| formula | symmetry | case | method | remark | volume [Å³ per atom] | lab value |
|---|---|---|---|---|---|---|
| δ-HAlO$_{2}$ | Pmn2$_{1}$ | - | GGA-PBEsol | - | 7.0 | volume 7.05 Å³/atom (diffraction) |
| BaLi2SnSe4 | I-42m | - | PET-OMat-S (machine-learned potential) | - | 27.9 | - |
| NaCl-type stannous sulfide | - | - | r²SCAN | - | 24.4 | volume 24.39 Å³/atom (diffraction) |
| TiNb5N6 | R32 | - | GGA-PBEsol | - | 10.2 | - |
| Li2PdO2 | Immm | - | SevenNet-0 (machine-learned potential) | - | 10.8 | volume 10.41 Å³/atom (diffraction) |
| Zn$_{3}$SSe$_{2}$ | Immm | - | GGA-PBEsol | - | 17.4 | - |
| intermetallic Mg$_{5}$Ag | R32 | - | PW91 | - | 21.0 | - |
| yttrium silver telluride YAgTe$_{2}$ | P$\bar{4}$2$_{1}$m | - | r²SCAN | - | 29.9 | - |
| sodium lanthanum hafnium oxide NaLaHf$_{2}$O$_{6}$ | P4/mmm | - | MACE-MPA-0 (machine-learned potential) | - | 13.8 | - |
| manganese iron germanide MnFe$_{2}$Ge | R$\bar{3}$m | under biaxial strain of +1.5% in the (0001) plane | GGA-PBE | doubtful | 11.8 | - |
| Ga5AlN6 | P31m | - | PET-OMat-S (machine-learned potential) | - | 11.6 | - |
| potassium copper chromium sulfide K$_{4}$CuCrS$_{4}$ | I222 | - | DFT-LDA | - | 23.7 | - |
| yttrium indium gallium oxide Y$_{2}$InGaO$_{6}$ | P$\bar{6}$m2 | under 16 GPa | PET-OMAD-S (machine-learned potential) | - | 12.1 | - |
| YSc$_{3}$AlInP$_{6}$ | Pmm2 | - | SevenNet-l3i5 (machine-learned potential) | - | 19.5 | - |
| smithsonite (ZnCO3) | R-3c | -1% biaxial strain in the (10-10) plane | PET-OMat-S (machine-learned potential) | - | 9.7 | unstrained ZnCO3 (R-3c): volume 9.39 Å³/atom (diffraction) |
| In$_{3}$AlP$_{3}$Sb | Amm2 | - | DFT-LDA | - | 25.6 | - |
| Zn$_{2}$SSe | P3m1 | - | PET-MAD-S 1.6 (machine-learned potential) | - | 21.2 | - |
| lithium titanium hydride Li$_{4}$TiH$_{4}$ | I4/m | - | GGA-PBEsol | - | 9.7 | - |
| H$_{2}$MnFeO$_{4}$ | Pmc2$_{1}$ | - | GGA-PBEsol | - | 8.0 | - |
| wurtzite cadmium monosulfide | - | under biaxial strain of -0.8% in the (0001) plane | Stillinger-Weber (force field) | - | 24.5 | unstrained CdS (P63mc): volume 25.12 Å³/atom (diffraction) |
| magnesium mercury telluride MgHg$_{2}$Te$_{3}$ | I$\bar{4}$m2 | uniaxial [110] strain of -1.6% | PET-OMAD-S (machine-learned potential) | - | 34.1 | - |
| InPbAsI2 | P-6m2 | - | r2SCAN+rVV10 | - | 41.4 | - |
| intermetallic CoCu | P2/m | - | MACE-MPA-0 (machine-learned potential) | - | 11.5 | - |
| Hf2Zr4CN5 | P3m1 | - | GGA-PBEsol | - | 11.8 | - |